Compound  Symmetry  Case  Theory  Result  measured
MgFe₂PdO₆  #146  -  DFT-HSE06  theoretical band gap 2.7 eV  -
(321) BaHg surface  #221  -  DFT-r2SCAN  work function 2.4 eV  -
Ti₃Ni₄Al₂  #164  -  G0W0@r2SCAN  lifetime of electrons at 2 eV by G0W0 4.0 fs; inelastic mean free path of electrons at 2 eV by G0W0 0.7 nm; inelastic mean free path of electrons at 5 eV by G0W0 0.67 nm; lifetime of holes at 2 eV by G0W0 4.3 fs; inelastic mean free path of holes at 2 eV by G0W0 0.5 nm  -
(110) V₃N₂ surface  #31  -  DFT-PBEsol  surface energy 2.7 J/m²  -
hexagonal La₂O₂S  -  -  r2SCAN+rVV10  volume 20 Å³ per atom  volume 19.70 Å³/atom (diffraction)
Y3HgSe2  Immm  -  DFT-r2SCAN  net magnetic moment 0.0 μB per atom  -
CaMg(AsO₄)F  #15  temperature: 300  DFT-HSE06  lattice thermal conductivity along c at 300 K by the Boltzmann equation in HSE06 1.89 W/(m K)  -
Pd₂NbAl  #225  -  DFT-r2SCAN  volume 16 Å³ per atom  -